NaAlGe (P4/nmm): theory against experiment

Resistivity at 300 K: calculated: PBEsol 134.1 μΩ cm | measured: 300 μΩ cm (anti-PbFCl type, tetragonal, single crystal, in the basal plane, 300 K, four-terminal resistivity)
Lattice constant a: calculated: BLYP 4.264 Å; BEEF-vdW 4.176 Å; revPBE 4.22 Å; LAK 4.155 Å; r2SCAN 4.143 Å; PBE 4.191 Å; PBE0 4.158 Å; LDA 4.098 Å; HSEsol 4.137 Å; PBEsol 4.145 Å; vdW-DF2 4.27 Å; AM05 4.138 Å; HSE06 4.163 Å; revPBE+D3 4.094 Å | measured: 4.164 Å (diffraction)
Lattice constant c: calculated: PBE0 7.369 Å; OFR2 7.328 Å; r²SCAN+D3 7.276 Å; r2SCAN 7.34 Å; optB88-vdW 7.356 Å; HSE06 7.371 Å; r²SCANh 7.33 Å; vdW-DF-cx 7.393 Å; BLYP 7.489 Å; LDA 7.217 Å; vdW-DF3-opt2 7.343 Å; PBE 7.444 Å; r²SCAN+rVV10 7.32 Å; PBEsol 7.359 Å | measured: 7.415 Å (anti-PbFCl type, single crystal, single-crystal XRD)